Computed values

La2MgTe3Se in Pnma was studied in HSE06, where its calculated bandgap energy equals 2.55 eV. Within evGW0, HfS2 in No. 186 is found to have a calculated bandgap energy of 2.57 eV. Measurements on HfS2 (P-3m1) find a band gap of 2.02 eV (300 K, transmittance and thermoreflectance). Within r²SCAN+rVV10, Bi15MoSb16Te48 in Cm is found to have a calculated bandgap energy of 0.43 eV. InSnBr4 in No. 12 was studied in DD-r²SCANH with spin-orbit coupling, where its calculated bandgap energy equals 2.93 eV. Within HSE06, Li4TaCu3P4 in No. 215 is found to have a calculated bandgap energy of 1.87 eV. ZrRuTe in No. 216 was studied in an optimally tuned hybrid with spin-orbit coupling, where its calculated bandgap energy equals 1.29 eV. Within r²SCANh, K15N16O16ClF32 in No. 1 is found to have a calculated bandgap energy of 3.53 eV. CsAlTe2 in No. 122 was studied in HSE06, where its calculated bandgap energy equals 2.98 eV.